crystal; symmetry; method; result; observed
TlLuF4; #63; HSE06; "calculated smallest valence-to-conduction band separation at the same k-point 6.03 eV; bandgap calculated with spin–orbit coupling (SOC) 5.62 eV; theoretical density 6.18 g/cm3; E_hull (compound itself excluded from the hull) 1 meV per atom"; -
TaNCl2; #11; HSE06; calculated smallest valence-to-conduction band separation at the same k-point 3.19 eV; -
Rb2FeF6; #139; HSE06; "calculated smallest valence-to-conduction band separation at the same k-point 4.01 eV; theoretical density 3.56 g/cm3"; -
rocksaline MgWN2; -; r2SCAN; calculated smallest valence-to-conduction band separation at the same k-point 1.88 eV; -
Sr6NiI10; #2; r2SCAN; "calculated smallest valence-to-conduction band separation at the same k-point 1.07 eV; bandgap calculated with spin–orbit coupling (SOC) 1.02 eV"; -
Na2BaSnS4; I-42m; r2SCAN+rVV10; calculated smallest valence-to-conduction band separation at the same k-point 3.07 eV; Na2BaSnS4 (I-42d): band gap = 3.27 eV (powder)
Cu(NO3)2; #2; PBEsol; calculated smallest valence-to-conduction band separation at the same k-point 0.67 eV; -
KMnOF3; #47; r2SCAN+U; calculated smallest valence-to-conduction band separation at the same k-point 1.12 eV; -